Within PET-OMat-S (machine-learned potential), monoclinic Co1 Pb2 [C2/m, monoclinic] (remark: without LO-TO splitting) is found to have an ω_max(Γ) of 173 cm⁻¹. Ir2BC3 [Fmm2] was studied in DFT (r2SCAN) (remark: doubtful: the cell isn't fully relaxed; without LO-TO splitting), where its ω_max(Γ) equals 1294 cm⁻¹. Within DFT (PBEsol), cubic Pd1 Zn1 Zr2 [Fm3̄m, cubic] (remark: without LO-TO splitting) is found to have an ω_max(Γ) of 183 cm⁻¹. Within SevenNet-l3i5 (machine-learned potential), orthorhombic Pt1 Te3 Y4 [Cmmm, orthorhombic] (remark: without LO-TO splitting) is found to have an ω_max(Γ) of 165 cm⁻¹. Within DFT (PBEsol), Pd4AuIn [C2/m] (remark: without LO-TO splitting) is found to have an ω_max(Γ) of 202 cm⁻¹. Within SevenNet-l3i5 (machine-learned potential), hexagonal Cu1 Gd1 In1 [P6̄2m, hexagonal] (remark: without LO-TO splitting) is found to have an ω_max(Γ) of 158 cm⁻¹. Within DFT (PBEsol), trigonal Ca1 Pb2 Te3 [P3̄m1, trigonal] (remark: without LO-TO splitting) is found to have an ω_max(Γ) of 181 cm⁻¹. MoCu2Al [P4/mmm] was studied in DFT (r2SCAN) (remark: without LO-TO splitting), where its ω_max(Γ) equals 313 cm⁻¹. Ba4Ge [I4/m] was studied in DFT (PBEsol) (remark: without LO-TO splitting), where its ω_max(Γ) equals 129 cm⁻¹. Within DFT (PBEsol), tetragonal Au1 Ba1 Ge1 Zn2 [I4mm, tetragonal] (remark: without LO-TO splitting) is found to have an ω_max(Γ) of 184 cm⁻¹. Heusler UNi₂In (+2.4% (001) biaxial strain) was studied in DFT (PBEsol) (remark: without LO-TO splitting), where its ω_max(Γ) equals 166 cm⁻¹. cubic cadmium(II) oxide [Fm3̄m, cubic] (+1.5% strain applied along the [001] axis) was studied in DFT (LDA) (remark: without LO-TO splitting), where its ω_max(Γ) equals 283 cm⁻¹. In experiments on unstrained CdO (rocksalt, Fm-3m), the highest zone-centre phonon is 262 cm⁻¹ (infrared measurements). Within DFT (PBEsol), MgTe [F-43m] (remark: without LO-TO splitting) is found to have an ω_max(Γ) of 238 cm⁻¹. When MgTe (phase not stated) is measured, the zone-centre TO phonon is 235 cm⁻¹ (300 K, Raman spectroscopy). Within PET-OMat-S (machine-learned potential), tetragonal dibarium ferrite [P4/mmm, tetragonal] (remark: not the ground state; without LO-TO splitting) is found to have an ω_max(Γ) of 680 cm⁻¹. rhombohedral Ge1 Ir1 Sr2 [R3m, rhombohedral] was studied in MACE-MPA-0 (machine-learned potential) (remark: without LO-TO splitting), where its ω_max(Γ) equals 172 cm⁻¹. Within PET-OMat-S (machine-learned potential), Nb7Ti [I4/mmm] (remark: without LO-TO splitting) is found to have an ω_max(Γ) of 216 cm⁻¹. Within DFT (PBEsol), rock-salt potassium bromide (-3% strain applied along the [111] axis) (remark: without LO-TO splitting) is found to have an ω_max(Γ) of 116 cm⁻¹. When KBr (Fm-3m) is measured, the highest zone-centre phonon is 115 cm⁻¹ (film, far-infrared transmission). Within MACE-MPA-0+D3(BJ) (machine-learned potential), tetragonal Ag2 Cs3 I1 [P4/mmm, tetragonal] (remark: without LO-TO splitting) is found to have an ω_max(Γ) of 72 cm⁻¹. Cs3OsO4 [I4/mmm] was studied in PET-OMat-S (machine-learned potential) (remark: without LO-TO splitting), where its ω_max(Γ) equals 781 cm⁻¹. Within SevenNet-l3i5 (machine-learned potential), orthorhombic Ga5 Zr3 [Pmmm, orthorhombic] (remark: doubtful: it relaxed to a cell whose proportions differ from the given one's by over 8%; without LO-TO splitting) is found to have an ω_max(Γ) of 213 cm⁻¹. Within EAM (force field), hexagonal Co4 Cu1 Ni1 [P6̄, hexagonal] (remark: without LO-TO splitting) is found to have an ω_max(Γ) of 311 cm⁻¹. Within DFT (PBEsol), orthorhombic Au2 Pt3 Ti1 [Cmmm, orthorhombic] (remark: without LO-TO splitting) is found to have an ω_max(Γ) of 233 cm⁻¹. monoclinic Al3 C1 N1 P2 Si1 [Pm, monoclinic] was studied in MACE-MPA-0 (machine-learned potential) (remark: without LO-TO splitting), where its ω_max(Γ) equals 604 cm⁻¹. Within DFT (PBEsol), monoclinic Be1 Cd2 S1 Se2 [Cm, monoclinic] (remark: without LO-TO splitting) is found to have an ω_max(Γ) of 544 cm⁻¹.